Calculated properties

cubic RbPbBr3 (Pm-3m), at 4 GPa by PBEsol → volume 35 Å³/atom
TiW4Ru5 (P4/mmm) by PBEsol → density of states within about 0.2 eV of the Fermi level 0.846 states/eV per atom
Heusler MnCo₂Sb by PBEsol → volume 13 Å³/atom
tetragonal Re₃Mn₃In₂C₂ (P-4m2) by PBE (remark: not the ground state) → density of states within about 0.2 eV of the Fermi level 0.772 states/eV per atom, spin polarisation near the Fermi level -15.65 %, largest spin moment on one atom 2.267 μB
tetragonal KLaZr₂O₆ (I-42m), (001) biaxial strain, ε = -2.4% by r2SCAN → mean electron mass 1.20 m_e
cubic ordered Ba₀.₇₅Sr₀.₂₅Te (Pm-3m), uniaxially strained by +2% along [110] by LDA → mean electron mass 0.29 m_e
cubic ordered Mg₀.₇₅Cd₀.₂₅O (Pm-3m) by BLYP → computed smallest direct gap 2.685 eV
tetragonal InGa₂Sb₃ (I-4m2), (100) biaxial strain, ε = -1.2% by r2SCAN (remark: without LO-TO splitting) → top optical phonon 221 cm-1
tetragonal Rb₂Sn₂H₅Br (P4/mmm), under 1 GPa pressure by PET-OMAD-S (machine-learned potential) → volume 20 Å³/atom
3R-silver nickelate, uniaxially strained by -1.6% along [11-20] by PET-OMat-S (machine-learned potential) → volume 12 Å³/atom; vs experiment: unstrained AgNiO2 (R-3m): volume 11.45 Å³/atom (diffraction)
FeSi-type OsSi (P213) by HSE06@PBE → computed band gap 1.0 eV; vs experiment: band gap 0.34 eV (cubic)
monoclinic Eu₃Ga₂P₄ (C2/c) by PBE+U → volume 25 Å³/atom; vs experiment: volume 24.00 Å³/atom (90 K, diffraction)
tetragonal ordered Sn₀.₂₅Si₀.₇₅ (P-4m2), (001) biaxial strain, ε = -3% by GFN1-xTB (tight binding) (remark: without LO-TO splitting) → top optical phonon 477 cm-1
ScPb2SbO6 (P4/mmm), -3% uniaxial strain along [110], other dimensions held by PBEsol → mean electron mass 0.26 m_e
tetragonal ordered Ge₀.₂Si₀.₈C (I-4), uniaxially strained by -1% along [110] by LDA → mean electron mass 0.29 m_e
tetragonal ordered RbBr₀.₈I₀.₂ (P4/mmm), under 1.5 GPa pressure by HSE06@PBE → computed smallest direct gap 4.806 eV